First-principles data

With MACE-MPA-0 (machine-learned potential), we obtain for GaMn4V3 [R-3m, #166] an average volume per atom of 12.2 Å3/atom.
Calculations on GaCuCl4 [I-4, #82] with DFT-r2SCAN yield a formation energy per atom of -1.10 eV/atom.
With DFT-HSE06, we obtain for AgLiB2S4 [I-4, #82] an average volume per atom of 15.4 Å3/atom.
With PBEsol+DMFT, we obtain for TiBr2Cl [Ama2, #40] a largest persistent d-electron local moment in the paramagnet of 0.527 μ_B, a largest instantaneous d-shell magnetic moment of 1.433 μ_B and a mass enhancement m*/m of 1.570.
With DFT-PBEsol, we obtain for AlSi4Mo5 [P4/mmm] an average volume per atom of 14.1 Å3/atom.
With DFT-PBEsol, we obtain for SnZn2GeN4 [Pmn2_1, #31] (+1.5% biaxial strain in the (010) plane) a hole effective mass mh* harmonically averaged over directions of 0.254 mₑ, a strain energy of 5.248 meV/atom and a mean in-plane stress (negative in compression) of 4.622 GPa.
Calculations on CdLi2SiS2Se2 [C2, #5] with DFT (LDA) yield a calculated energy band gap of 2.28 eV.
Calculations on BiTl2O5 [C2/c, #15] (-0.75% uniaxial strain along [100]) with DFT-r2SCAN yield an average volume per atom of 15.3 Å3/atom.
Calculations on NbTe4 [P4/mcc, #124] (+1.5% biaxial strain in the (100) plane) with DFT-r2SCAN yield an average volume per atom of 31.0 Å3/atom. Experimentally, unstrained NbTe4 (P4/mcc) has a volume of 27.67 Å³/atom (diffraction).
With MS-B86bl, we obtain for Ga2In2AsSb3 [P4mm, #99] an average volume per atom of 25.0 Å3/atom.
With DFT-r2SCAN, we obtain for MgPb3S2SeTe [I4mm] (-0.8% uniaxial strain along [110]) a unit-cell parameter a of 5.990 Å, a length of lattice vector c of 25.14 Å, a ρ of 6.749 g/cm3, a mean nearest-neighbour distance of 2.770 Å, a min. Mg–1NN distance of 2.465 Å and a longest Mg bond length in the first coordination shell of 2.579 Å.
With DFT-PBEsol, we obtain for CdAgTlS2 [P2/c, #13] a shear sound speed (polycrystalline) of 1.115 km s⁻¹ and a Debye temperature from elastic wave velocities of 128.3 K.
With WC, we obtain for Ni2Fe2Co2Pd [Pm] (Pm order with 46% unlike pairs) a mean density of states in a window of roughly ±0.4 eV centred on EF of 1.124 states/eV per atom, a spin polarization P close to the Fermi level of -59.90 % and a largest single-site spin moment (m_max) of 2.608 μ_B.
With GFN1-xTB (tight binding), we obtain for Al7N2P2As3 [Cm, #8] an average volume per atom of 18.3 Å3/atom.
Calculations on SrMnZnSb [P4/nmm] with MACE-MPA-0 (machine-learned potential) (remark: not the ground state; doubtful: it relaxed to a cell whose proportions differ from the given one's by over 8%) yield a C11 of 42.61 GPa, a C12 of 5.64 GPa, a C13 of 19.76 GPa, a C33 of 36.30 GPa and a C44 of -12.86 GPa.
With rev-vdW-DF2, we obtain for NbMoS2Se2 [R3m] (at 3 GPa) a mean density of states in a window of roughly ±0.2 eV centred on EF of 0.479 states/eV per atom.
With vdW-DF2, we obtain for Hg3BeS4 [P-43m, #215] a lowest Γ-point phonon frequency excluding acoustic modes (imaginary reported as negative) of 21.80 cm⁻¹.
Calculations on TiVO4 [I-4m2] with PET-OMat-S (machine-learned potential) yield an average volume per atom of 11.6 Å3/atom.
With DFT-r2SCAN, we obtain for Cu3Cr4LuO12 [Im-3, #204] (remark: doubtful) a ρ of 6.728 g/cm3, a mean nearest-neighbour distance of 1.948 Å, a unit-cell parameter a of 7.230 Å and a mean distance d_avg of the 6 nearest atoms from the Cr site of 1.914 Å.
Calculations on L12-ordered Ni3Co with EAM (force field) yield an average volume per atom of 11.0 Å3/atom.
Calculations on AlAuTe2 [I-42d, #122] with DFT (LDA) yield a me* of 0.05 mₑ.
With rVV10, we obtain for CaNi2GeSi [P4/nmm] a mean density of states in a window of roughly ±0.2 eV centred on EF of 0.560 states/eV per atom.
Calculations on Hf4Fe3Rh [P4/mmm] with DFT-PBEsol yield a formation energy per atom of -0.47 eV/atom.
Calculations on PtCu3RuTa [Cm, #8] (Cm order with 33% unlike pairs) with PET-MAD-S 1.6 (machine-learned potential) yield an average volume per atom of 13.5 Å3/atom.